First-principles data

1. rutile GeO2 (P42/mnm): PET-OMAD-S (machine-learned potential) volume 9 Å³/atom; vs expt.: volume = 9.26 Å³/atom (diffraction)
2. KNaCs2Se2 (P4mm): LDA volume 36 Å³/atom
3. half-Heusler VCoGe: LDA volume 13 Å³/atom
4. Ba2LiAgP2 (C2/m): r²SCAN volume 26 Å³/atom